According to PET-OMAD-S (machine-learned potential), wurtzite boron nitride (+2.25% shear strain between [1-100] and [11-20]) has a lowest zone-centre optic mode frequency (negative when imaginary) of 442.5 cm-1.
At the DFT-PBEsol level, NiMo₂ (P3̄m1) shows a lowest zone-centre optic mode frequency (negative when imaginary) of 60.13 cm-1.
At the SevenNet-l3i5 (machine-learned potential) level, PbTi₂HfO₆ (R32) shows a lowest zone-centre optic mode frequency (negative when imaginary) of -199.1 cm-1.
According to DFT-PBEsol, GaBP₂ (P4̄m2) has a lowest zone-centre optic mode frequency (negative when imaginary) of 162.7 cm-1.
According to DFT (LDA), WNi (P4/mmm) has a lowest zone-centre optic mode frequency (negative when imaginary) of 168.2 cm-1.
According to DFT-PBEsol, α-hafnium has a lowest zone-centre optic mode frequency (negative when imaginary) of 79.78 cm-1.
At the PET-OMat-S (machine-learned potential) level, ordered Cs₀.₅Na₀.₅Cl (Cmcm) shows a lowest zone-centre optic mode frequency (negative when imaginary) of 23.57 cm-1.
According to EAM (force field), L10 NiCu (P4/mmm) (-2.4% biaxial strain in the (001) plane) has a lowest zone-centre optic mode frequency (negative when imaginary) of 175.9 cm-1.
At the PBE+D3(BJ) level, ordered W₀.₂₅Mo₀.₇₅S₂ (Cm) (+0.5% uniaxial strain along [001]) shows a lowest zone-centre optic mode frequency (negative when imaginary) of 35.13 cm-1, an average ε∞ of 12.78 and a mean long-wavelength refractive index of 3.575.
According to DFT-PBE, ordered InP₀.₅As₀.₅ (P4̄m2) has a lowest zone-centre optic mode frequency (negative when imaginary) of 57.25 cm-1.
According to DFT-PBEsol, Sc3Ge2Cl (P-3m1) has a lowest zone-centre optic mode frequency (negative when imaginary) of 95.77 cm-1.
At the SevenNet-l3i5 (machine-learned potential) level, ordered Ta₀.₅Nb₀.₅P (Pmma) shows a lowest zone-centre optic mode frequency (negative when imaginary) of -84.73 cm-1.
At the PET-OMAD-S (machine-learned potential) level, ScGeSbTe4 (I-4m2) shows a lowest zone-centre optic mode frequency (negative when imaginary) of -61.41 cm-1.
According to PET-OMat-S (machine-learned potential), IrPtCu (P3m1) has a lowest zone-centre optic mode frequency (negative when imaginary) of 76.88 cm-1.
In experiments on Lu2O3 (Ia-3), the electronic permittivity is 4 and the refractive index is 1.9349 (single crystal, at 589.3 nm, small-prism refractometry). At the DFT-PBEsol level, hexagonal lutetium oxide shows a lowest zone-centre optic mode frequency (negative when imaginary) of 101.6 cm-1, an average ε∞ of 4.634, a mean long-wavelength refractive index of 2.153 and a ne − no of -0.036.
According to PBE+D3, cubic gallium arsenide (-1% biaxial strain in the (110) plane) has a lowest zone-centre optic mode frequency (negative when imaginary) of 266.7 cm-1.